Calculated properties

Task: estimate the DD-r2SCANH result for monoclinic C10H4N2S2 (space group P21/c) ((010) biaxial strain, ε = +1%).
Answer: computed E_g 3.8 eV

Q: What does B3LYP give for triclinic SnPbCd2Br4I4 (space group P-1)?
A: The computed E_g is 3.3 eV.

Q: What does HSE give for trigonal HfZrSe2Te2 (space group P-3m1) (remark: doubtful)?
A: The computed E_g is 0.3 eV.

Task: estimate the HSE result for trigonal La3BiSe2 (space group P-3m1).
Answer: computed E_g 0.0 eV

Q: What does LC-ωPBE give for tetragonal carbon dioxide (space group P42/mnm)?
A: The computed E_g is 14.1 eV.

Q: What does DFT-LDA give for C16H2Br2F10N4 (space group P-1) (at 6 GPa)?
A: The computed E_g is 1.5 eV.

Task: estimate the HSE06+D3(BJ) result for triclinic C48H20Cl4 (space group P-1).
Answer: computed E_g 2.7 eV

Task: estimate the GGA-PBEsol result for ZrNbPd12Sb2 (space group I4/mmm) (-0.8% uniaxial strain along [100]).
Answer: computed E_g 0.0 eV

Q: What does HSE give for tetragonal KAgTlAlS4 (space group I-4)?
A: The computed E_g is 2.2 eV.

Q: What does SCAN+rVV10 give for PbGe4SiN8 (space group I-4)?
A: The computed E_g is 1.4 eV.

Q: What does DFT-LDA give for orthorhombic SrFeN2 (space group Cmce) ((100) biaxial strain, ε = +2.25%)?
A: The computed E_g is 0.0 eV.

Q: What does TM give for rhombohedral La2SbSe (space group R-3m)?
A: The computed E_g is 0.0 eV.

Task: estimate the HSE result for trigonal ZrTi2Pt3Si3 (space group P3m1).
Answer: computed E_g 1.8 eV

Q: What does HSE give for M'-yttrium orthotantalate?
A: The computed E_g is 5.8 eV.
When YTaO4 (P2/c) is measured, the optical gap is 5.1 eV (at an unstated temperature, from absorption and luminescence, on a powder).

Q: What does HSE give for hexagonal HfCo3B2 (space group P6/mmm)?
A: The computed E_g is 0.0 eV.

Task: estimate the HSE result for tetragonal Zr2Pd2InBi (space group I-42d).
Answer: computed E_g 0.6 eV